Computed values

Crystal  Symmetry  System  expt.  Method  Remark  Calculated bandgap [eV]
InCl3  -  two-dimensional (2D) nanosheet, on the lattice of InBr3  -  PBE0@PBE  -  5.74
rhombohedral BaTiO3  R3m  -  BaTiO3 (P4mm): band gap = 3.3 eV (n-type)  PW91  -  2.20
monoclinic SnGeSi4O12  C2  -0.8% biaxial strain in the (001) plane  -  MS2  -  4.04
trigonal GeSi3C3Sn  P3m1  +3% biaxial strain in the (0001) plane, other dimensions held  -  GFN1-xTB (tight binding)  doubtful: so small a gap may close between the k-points  0.09
monoclinic ordered W0.25Mo0.75S2  Cm  +1% uniaxial strain along [001]  -  HSE03  -  1.15
hexagonal ordered InSe0.5S0.5  P-6m2  at 0.5 GPa  -  PBE0@PBE  -  1.75
Ba3HfTi2O9  P4/mmm  +4.5% shear strain between [100] and [001]  -  PBEsol  -  1.69
monoclinic MoTaS4  C2/m  -1.5% uniaxial strain along [010]  -  PBE+D3(BJ)  -  0.00
orthorhombic InB2N3  Fmm2  -  -  HSEsol  -  3.12
tetragonal NiTa  P4/nmm  at 7.5 GPa  -  PBEsol  -  0.00
orthorhombic LaOH  Fddd  at 3 GPa  -  PBE  -  2.21
monoclinic ordered Zr0.5Ti0.5O2  P21  -  Zr0.5Ti0.5O2 (alloy, Pbcn): band gap = 3.65 eV (diffuse reflectance at room temperature)  LAK  -  3.13
cubic CdF2  -  -  band gap = 8.0 eV (cubic fluorite)  GW (G0W0 from PBE)  -  5.60
cubic PbCsF3  Pm-3m  -  -  GW (G0W0 from PBE)  -  4.66
orthorhombic Ni3CoSi8  Cmmm  -  -  PW91  -  0.00
NaNbO3  R3m  -  NaNbO3 (Pbcm): band gap = 3.26 eV  LDA  -  2.35